## ordered Hf$_{0.5}$Ti$_{0.5}$O$_2$ (space group I-4m2, tetragonal), +0.75% shear, axes [110] and [001]
PBE results
remark: doubtful: the cells may differ in a second way, such as a distortion that only some of them made, so their differences needn't come from the stated change
ε(0): 45.8
expt.: unstrained Hf0.5Ti0.5O2 (phase not stated): static permittivity = 34.6 (ceramic, furnace-cooled (low) form)

## C10 Ge7 Si1 Sn2 (space group C2, monoclinic)
HSE06 results
calculated direct gap E$_g$,dir: 2.210 eV

## N4 Nb3 V1 (space group Pm-3m, cubic)
r2SCAN results
remark: doubtful: the run may have ended in a false, metastable or unconverged electronic or spin state
near-Fermi-level density of states (DOS, window half-width ≈ 0.2 eV): 0.584 states/eV per atom
max. atomic spin moment m$_s$: 0.000 μB

## ScBN2 (space group P-6m2)
PBE+D2 results
near-Fermi-level density of states (DOS, window half-width ≈ 0.2 eV): 0.399 states/eV per atom
mean Fermi speed: 1.775 10⁵ m/s

## Hf1 O7 Ti1 Y2 (space group C2/m, monoclinic), C2/m atomic arrangement with 0% mixed pairs
PBE results
atomic volume: 15.7 Å^3/atom

## ordered ZnS$_{0.5}$Se$_{0.5}$ (space group P4/mmm, tetragonal)
SevenNet-l3i5 (machine-learned potential) results
atomic volume: 18.1 Å^3/atom

## ordered GaSe$_{0.5}$S$_{0.5}$ (space group P-6m2, hexagonal), -2% [1-100] uniaxial strain
GLLB-SC results
remark: doubtful
conduction-band effective mass: 0.42 m₀

## YNbO4 (space group P-4m2)
MACE-MPA-0 (machine-learned potential) results
atomic volume: 11.8 Å^3/atom
expt.: YNbO4 (C2/c): volume = 12.22 Å³/atom (diffraction)